Simulation summary

Task: estimate the r2SCAN+rVV10 result for BaSm2Ti4O12 (Pm).
Answer: unit-cell parameter a 12.158 Å, b 7.601 Å, c lattice constant 22.355 Å and lattice angle β 90.37 deg

Task: estimate the PBEsol result for Ba$_{3}$Gd$_{2}$P$_{4}$S$_{16}$ (Pbcn).
Answer: heat of formation -1.23 eV per atom

Task: estimate the HSEsol result for vacancy-ordered double perovskite cesium tin(IV) iodide.
Answer: calculated band-gap energy 0.89 eV

Q: What does HSE06 give for half-Heusler CoSbZr?
A: The bulk modulus K is 153 GPa.
In the lab, CoSbZr (F-43m) shows a bulk modulus of 135 GPa.

Task: estimate the optB88-vdW result for matlockite-type BaClF (P4/nmm).
Answer: P-wave velocity 4.07 km s⁻¹, transverse elastic wave velocity 2.14 km s⁻¹ and Θ$_{D}$ 249 K

Task: estimate the PBE+D3 result for m-lanthanum niobate (remark: of the electrons alone, at long wavelengths).
Answer: refraction index 2.18 and Δn 0.0972
In the lab, LaNbO4 (C2/c) shows a refractive index of 2.105 (at 589 nm, middle principal value).

Task: estimate the vdW-DF3-opt2 result for HgIn$_{2}$Te$_{4}$ (I-42m).
Answer: atomic volume 35.1 Å³ per atom
In the lab, HgIn2Te4 (I-4) shows a volume of 33.81 Å³/atom (diffraction).

Task: estimate the PBE0 result for wurtz-stannite AgCd$_{2}$GaS$_{4}$.
Answer: unit-cell parameter a 8.204 Å, b 6.940 Å and c lattice constant 6.636 Å
In the lab, AgCd2GaS4 (Pmn21) shows a = 8.139, b = 6.939, c = 6.601 Å (293 K, diffraction, on the paper's own axes).

Q: What does LDA give for scheelite-type potassium periodate?
A: The clamped-ion dielectric permittivity ε(∞) is 3.10.

Q: What does r2SCAN0 give for As$_{2}$EuIn$_{2}$ (P6$_{3}$/mmc)?
A: The calculated band-gap energy is 0.94 eV.
Experimentally, As2EuIn2 (P63/mmc) has a band gap of 0.1 eV (doped, infrared interband onset).

Q: What does PBE0 give for B$_{2}$BaCuO$_{5}$ (C2) (remark: of the electrons alone, at long wavelengths)?
A: The refraction index is 1.70 and the Δn is 0.176.

Task: estimate the HSE06+D3 result for copper iron sulfide (I-42d) (remark: D3 may have made this false).
Answer: atomic volume 17.8 Å³ per atom
When it is measured, the volume is 18.22 Å³/atom (diffraction).